| Crystal | Symmetry | Theory | Remark | Result | observed |
|---|---|---|---|---|---|
| Sr2PbO4 | P21/m | PBEsol+D3(BJ) | - | calculated bandgap 1.55 eV | Sr2PbO4 (orthorhombic Pbam): band gap = 1.75 eV (powder, 300 K, UV-Vis diffuse reflectance) |
| Nb2FeBa3O9 | #164 | LDA | - | DOS near E_F (about ±0.4 eV) 0.178 states/eV per atom; electron spin polarization in an energy window around E_F -98.54 %; maximum site-projected spin moment 3.457 μB | - |
| ordered Mg0.5Zn0.5O | #141 | PBEsol | without LO-TO splitting | highest Γ-point phonon frequency 493 cm-1 | - |
| Y3TaN4 | Cmmm | PBEsol | - | calculated bandgap 0.00 eV | - |